First-principles data

Formula & Space group & Case & Method & Remark & Result & measured \\
\hline
Sr$_{2}$PdPtP$_{2}$ & No. 7 & - & r2SCAN+D3(BJ)-ATM & - & formation energy per atom -1.2 eV per atom & - \\
Y4PdZn & P4/mmm & - & rSCAN & doubtful: it includes the strain energy of another functional's geometry & formation energy per atom -0.4 eV per atom & - \\
CuInSSe & I212121 & -2.25% uniaxial strain along [001] & DFT-PBEsol & without LO-TO splitting & highest-frequency Γ mode without LO–TO splitting 299 cm⁻¹ & - \\
ordered In$_{0.25}$Ga$_{0.75}$Sb & No. 38 & - & r2SCAN0 & - & computed electronic band gap 1.2 eV & In0.25Ga0.75Sb (alloy, F-43m): band gap = 0.5 eV (polycrystal, 300 K, electrical and optical) \\
Pb$_{5}$Se$_{7}$ & No. 12 & - & DFT (LDA) & - & computed electronic band gap 0.0 eV & - \\
Sr$_{2}$OS & No. 166 & using the Ba$_{2}$OS cell parameters & DFT-PBEsol & - & computed minimum vertical band gap 2.247 eV & - \\
LiZn$_{2}$GaPb & No. 119 & - & DFT-r2SCAN & - & calculated density 6.485 g/cm3; mean nearest-neighbour distance 2.702 Å; unit cell dimension a 4.172 Å; c 12.20 Å; mean bond length between the Pb site and its 8 nearest neighbours 2.875 Å & - \\
Hf$_{2}$SnS$_{5}$Se & No. 156 & - & SevenNet-0+D3(BJ) (machine-learned potential) & - & C$_{44}$ 10.95 GPa; Hill-averaged Poisson ratio 0.277 & - \\
GeSi$_{5}$ & No. 44 & - & mBJ & - & computed electronic band gap 1.2 eV & - \\
FeWB$_{4}$ & No. 71 & - & DFT-HSE06 & - & magnetization M 0.8 μ_B/atom & - \\
Zn$_{2}$Sc$_{6}$O & No. 225 & - & MACE-MPA-0 (machine-learned potential) & without LO-TO splitting & highest-frequency Γ mode without LO–TO splitting 365 cm⁻¹ & - \\
MgZrIrCo & No. 216 & - & HSE12 & - & bulk modulus K 175 GPa & - \\
GaAlN2 & P4/nmm & at 8 GPa & r2SCAN+D3(BJ) & - & average volume per atom 9 Å3/atom & - \\
BaAlAu$_{2}$Ga & No. 119 & - & DFT-PBEsol & - & C$_{33}$ 87.78 GPa; C$_{44}$ 34.51 GPa; Drude ħω_p (rms average over x, y and z) 5.268 eV; ħω_p,ab 5.847 eV; Drude plasma frequency for light polarized along c 3.856 eV; directionally averaged resistivity–mean free path product 11.83 10⁻¹⁶ Ω m² & - \\
KAlC$_{2}$O$_{6}$ & No. 148 & - & mBJ & doubtful & hole eff. mass (directional harmonic avg.) 7.394 m_0 & - \\
KPS$_{3}$ & No. 71 & - & vdW-DF3-opt1 & - & average volume per atom 24 Å3/atom & - \\
Li$_{4}$TiSnN$_{4}$ & No. 12 & - & PBEsol+U & doubtful: the cell and its end members may not have kept one structure & mixing energy relative to Li$_{2}$TiN$_{2}$ and Li$_{2}$SnN$_{2}$ in the P-3m1 structure 47.68 meV/atom & - \\
YLuBiO$_{2}$ & No. 107 & - & MACE-MPA-0 (machine-learned potential) & - & C$_{11}$ 91.78 GPa; C$_{12}$ 54.18 GPa; C$_{13}$ 24.26 GPa; C$_{33}$ 88.14 GPa; C$_{44}$ -15.20 GPa & - \\
Mg$_{2}$Sc$_{2}$Cd$_{3}$Zn & No. 115 & - & DFT-PBEsol & - & density of states N(E) averaged over approximately E$_{F}$ ± 0.2 eV 0.374 states/eV per atom & - \\
ordered LaIn$_{0.5}$Ga$_{0.5}$ & No. 123 & - & DFT-HSE06 & - & formation energy per atom -0.6 eV per atom & - \\
Rb2CaZnF6 & Fm-3m & - & DFT-r2SCAN & - & total (electronic + ionic) dielectric constant 8 & - \\
monoclinic hafnia & No. 14 & - & DFT-r2SCAN & - & energy difference ΔE with respect to the Pca21 phase -20.63 meV/atom & - \\
Al4SnSiSe2 & I-4 & - & DFT-PBEsol & - & average volume per atom 25 Å3/atom & - \\
Cu3AsS4 & P-43m & +2% biaxial strain in the (111) plane & DFT-HSE06 & doubtful & computed minimum vertical band gap 0.784 eV & unstrained Cu3AsS4 (Pmn21): smallest direct gap = 1.44 eV (optical and photocurrent spectra) \\